Simulation summary

tetragonal PbHfBa2O6 in P4/mmm, tetragonal by vdW-DF-C09 → formation energy from the elements -2.83 eV atom⁻¹
cubic rubidium aluminate in Fd-3m, cubic, -1.5% biaxial strain in the (110) plane by PBE (remark: doubtful) → harmonic average of the effective mass of holes over crystal directions 1.484 m_0, energy relative to the unstrained structure 4.837 meV/atom
NaO4I in I41/a, +2.4% uniaxial strain along [110] by CHGNet 0.3.0 (machine-learned potential) → V/N 14.5 Å3/atom [measured: unstrained NaO4I (I41/a): volume 14.18 Å³/atom (diffraction)]
B1 magnesium monosulfide by PBE → harmonic average of the effective mass of holes over crystal directions 0.519 m_0
anatase-type ZrO2 in I41/amd by HSE06 → calculated lowest direct bandgap 5.830 eV [measured: ZrO2 (monoclinic, P21/c): smallest direct gap 5.3 eV (electron energy loss spectroscopy)]
trigonal AgLiB2Si2 in P-3m1, trigonal by PBE → cell length a 3.432 Å, unit-cell parameter c 7.990 Å, calculated density 3.924 g/cm³, ⟨d_NN⟩ 2.250 Å, smallest first-neighbour distance of silver 2.873 Å, longest Ag–X distance (X = first-shell neighbor) 2.943 Å
In2O in Pn-3m by RPBE → V/N 23.4 Å3/atom
Mn2Ti Laves phase, +3% uniaxial strain along [1-100], other dimensions held by PBEsol → N(E) within ~0.4 eV of E_F 1.332 states/eV per atom, energy relative to the unstrained structure 10.12 meV/atom, stress along the uniaxial loading direction (positive for tension) 8.913 GPa
trigonal VNbS3Te in P3m1, trigonal by LDA (VWN) → N(E) within ~0.2 eV of E_F 0.728 states/eV per atom, degree of spin polarisation around E_F -0.24 %, highest spin moment of any atom 0.519 μB
Fe2Pt3Ni3 in P-4m2 by PET-OMat-S (machine-learned potential) → incompressibility 85 GPa
orthorhombic GaAlAs2 in Pmn21, orthorhombic by LDA → V/N 22.3 Å3/atom
trigonal Si3C2Ge in P3m1, trigonal by PET-OMAD-S (machine-learned potential) → V/N 13.0 Å3/atom
TiW3 in C2/m, +2% uniaxial strain along [010] by EAM (force field) → energy relative to the unstrained structure 6.634 meV/atom, stress along the uniaxial loading direction (positive for tension) 6.544 GPa
BaSnO3 in Pm-3m, on the lattice of SrSnO3 by HSE06@PBE → calculated E_g 3.24 eV [measured: unstrained BaSnO3 (cubic perovskite, Pm-3m): band gap 3.0 eV (indirect, approximate)]
27R-carborundum, +2% uniaxial strain along [1-100] by PBEsol → harmonic average of the effective mass of holes over crystal directions 0.573 m_0, energy relative to the unstrained structure 5.866 meV/atom, stress along the uniaxial loading direction (positive for tension) 9.102 GPa [measured: unstrained SiC (6H, P63mc): hole mass 1 m_e]
trigonal MoZrHf2N4 in P3m1, trigonal, at 10 GPa by PBEsol → ΔV/V -3.410 %
zinc-blende InAs in F-43m, -2% biaxial strain in the (001) plane by SevenNet-l3i5+D3(BJ) (machine-learned potential) → lowest optical-branch frequency at the BZ center (negative for an imaginary mode) 205.0 1/cm
molybdenum(IV) selenide, freestanding sheet, -0.5% uniaxial strain along a shortest lattice vector by Stillinger-Weber (force field) → lowest optical-branch frequency at the BZ center (negative for an imaginary mode) 166.6 1/cm
B3 aluminum monophosphide by PBEsol → V/N 20.4 Å3/atom
rhombohedral Co2Ba2CsF9 in R3m, rhombohedral by PBE+U → net spin moment 0.00 μ_B/atom
SrAl2Si2 in P-3m1, at 2 GPa by TPSS → V/N 21.9 Å3/atom
rock-salt BaSe in Fm-3m by r²SCAN → calculated density 4.835 g/cm³, ⟨d_NN⟩ 3.336 Å, cell length a 6.673 Å, mean bond length between the Se site and its 6 nearest neighbours 3.336 Å [measured: density 5.02 g/cm³ (cubic, 298 K), a = 6.633 Å (cubic)]
tetragonal Ta2Bi3N3O4 in I-4m2, tetragonal by r²SCAN → formation energy from the elements -0.99 eV atom⁻¹
trigonal B4N3P in P3m1, trigonal by r2SCAN+rVV10 → N(E) within ~0.4 eV of E_F 0.056 states/eV per atom